compound & symmetry & system & theory & remark & result & measured \\
\hline
NaK2AlF6 & Fm-3m & - & r²SCAN+rVV10 & - & calculated VBM–CBM gap 8.25 eV & - \\
ordered Rb0.5Na0.5InSi & P4mm, tetragonal & - & DFT-HSE06 & - & cell volume per atom 28.7 Å3/atom & - \\
Mo3Ag2Cu3 & Amm2, orthorhombic & at the lattice parameters of Mo3Rh2Cu3 & DFT-PBEsol & - & DOS near EF (about ±0.2 eV) 0.574 states/eV per atom & - \\
HfPtSe3Te & P3m1 & - & HSEsol & - & calculated VBM–CBM gap 0.32 eV & - \\
TaAu & Cmcm & - & EAM (force field) & - & lowest zone-center optical phonon frequency (negative if imaginary) -35.17 cm⁻¹ & - \\
RbIrSe2 & P-3m1, trigonal & - & DFT-PBEsol & - & elastic stiffness constant C13 34.65 GPa; elastic stiffness constant C33 90.58 GPa; elastic stiffness constant C44 27.97 GPa; Voigt-Reuss-Hill Poisson ratio ν_VRH 0.272; aggregate compressional wave velocity VP 3.794 km/s; polycrystalline transverse sound velocity 2.123 km/s & - \\
Co2Ni3Ag & P4/mmm, tetragonal & - & SevenNet-0 (machine-learned potential) & - & shear modulus (VRH average) 54.35 GPa; Young's modulus E in the Hill approximation 148.6 GPa; elastic stiffness constant C11 297.8 GPa; elastic stiffness constant C12 100.8 GPa; elastic stiffness constant C13 162.0 GPa; elastic stiffness constant C33 227.7 GPa & - \\
Sn7C & P-43m & - & DFT-PBEsol & - & cell volume per atom 29.3 Å3/atom & - \\
InAl5AsSb5 & P3m1, trigonal & (11-20)-plane biaxial strain: +3%, cell clamped out of plane & DFT-r2SCAN & without LO-TO splitting & highest phonon wavenumber at q = 0 (without LO–TO splitting) 334 cm⁻¹ & - \\
AlPbO3 & P-31m, trigonal & [11-20] axis strained by +1%, remaining dimensions unchanged & DFT-HSE06 & - & calculated smallest direct gap 1.351 eV; energy relative to the unstrained structure 0.988 meV atom⁻¹; axial stress under uniaxial loading (tensile positive) 2.141 GPa & - \\
stannite Ag2CoSnS4 & - & - & HISS & - & calculated VBM–CBM gap 2.18 eV & - \\
BeAg2IBr3 & Cm, monoclinic & - & HSE06+BSE & - & refractive index at λ = 589 nm from the Bethe–Salpeter equation 2.093 & - \\
Al4PAsSb2 & I-4 & - & PET-MAD-S 1.6 (machine-learned potential) & - & elastic stiffness constant C44 45.69 GPa; Voigt-Reuss-Hill Poisson ratio ν_VRH 0.259; empirically estimated Vickers hardness 5.242 GPa; aggregate compressional wave velocity VP 5.336 km/s; polycrystalline transverse sound velocity 3.043 km/s; elastic Debye temperature θD 342.9 K & - \\
chalcopyrite CuGaTe2 & I-42d, tetragonal & [110] axis strained by +3%, remaining dimensions unchanged & DFT-HSE06 & - & calculated smallest direct gap 1.194 eV; energy relative to the unstrained structure 6.788 meV atom⁻¹; axial stress under uniaxial loading (tensile positive) 2.550 GPa & unstrained CuGaTe2 (chalcopyrite, I-42d): band gap = 1.23 eV \\
ordered AgGaSe1.5Te0.5 & C2, monoclinic & - & DFT-r2SCAN & - & cell volume per atom 26.3 Å3/atom & - \\
SrMgNI & P-6m2, hexagonal & - & HSEsol & - & calculated smallest direct gap 2.320 eV & - \\
ordered RbAl0.25Ga0.75Si0.5Ge0.5 & Imm2, orthorhombic & [001] axis strained by +2.4%, remaining dimensions unchanged & PET-MAD-S 1.6+D3(BJ) (machine-learned potential) & without LO-TO splitting & highest phonon wavenumber at q = 0 (without LO–TO splitting) 425 cm⁻¹ & - \\
SnH3Cl & Cmc2_1, orthorhombic & at 4 gigapascals & LDA (VWN) & - & calculated VBM–CBM gap 3.84 eV & - \\
Ta2CrFe & Fm-3m, cubic & (001)-plane biaxial strain: +3%, cell clamped out of plane & DFT-r2SCAN & - & ⟨dNN⟩ 2.697 Å; shortest Ta–X distance (X in the first shell) 2.697 Å; maximum distance from Ta to its first-shell neighbors 2.697 Å & - \\
ordered CdSe0.2Te0.8 & R3m, rhombohedral & ε_biax = -1% in the (0001) plane & DFT-PBEsol & - & energy relative to the unstrained structure 1.537 meV atom⁻¹; average in-plane stress (σxx + σyy)/2 (tensile > 0) -0.753 GPa & - \\
SnZnSe2 & R3m, rhombohedral & - & r²SCAN0 & - & calculated smallest direct gap 1.710 eV & - \\
W2VS3Se3 & Cm, monoclinic & - & HSE06+D3(BJ) & - & DOS near EF (about ±0.2 eV) 0.261 states/eV per atom & - \\
Li3F2Cl & P-3m1, trigonal & - & WC & - & compression modulus 48 GPa & - \\
Y3AlN4 & R3m & - & MACE-MPA-0 (machine-learned potential) & without LO-TO splitting & highest phonon wavenumber at q = 0 (without LO–TO splitting) 672 cm⁻¹ & - \\
ordered TlGaSe1.5Te0.5 & R3m, rhombohedral & - & HISS & - & calculated VBM–CBM gap 0.72 eV & - \\
GaAlO3 & R32, rhombohedral & - & DFT-PBEsol & - & calculated VBM–CBM gap 4.03 eV & GaAlO3 (alloy, R-3c): band gap = 6.45 eV (film, XPS energy-loss onset) \\
ordered In0.6Al0.4P0.4As0.6 & R3m, rhombohedral & - & DFT-r2SCAN & - & directionally averaged hole effective mass (harmonic mean) 0.192 m_e & - \\
ScLa & P-3m1, trigonal & - & LDA (VWN) & - & calculated VBM–CBM gap 0.00 eV & - \\
Pt4Si & I4/m, tetragonal & - & TM & - & DOS near EF (about ±0.2 eV) 0.841 states/eV per atom & - \\
perovskite GdScO3 & - & [100] axis strained by +3%, remaining dimensions unchanged & TASK & - & magnetic moment per atom 1.40 Bohr magnetons per atom & - \\
Pt2CuZn & Pmmm, orthorhombic & - & HISS+SOC & - & DOS near EF (about ±0.2 eV) 0.248 states/eV per atom; mean Fermi velocity ⟨vF⟩ 9.727 10⁵ m/s & - \\
Ta2NbWRu2 & Cmmm, orthorhombic & at 5 gigapascals & DFT-PBEsol & - & DOS near EF (about ±0.2 eV) 0.692 states/eV per atom & - \\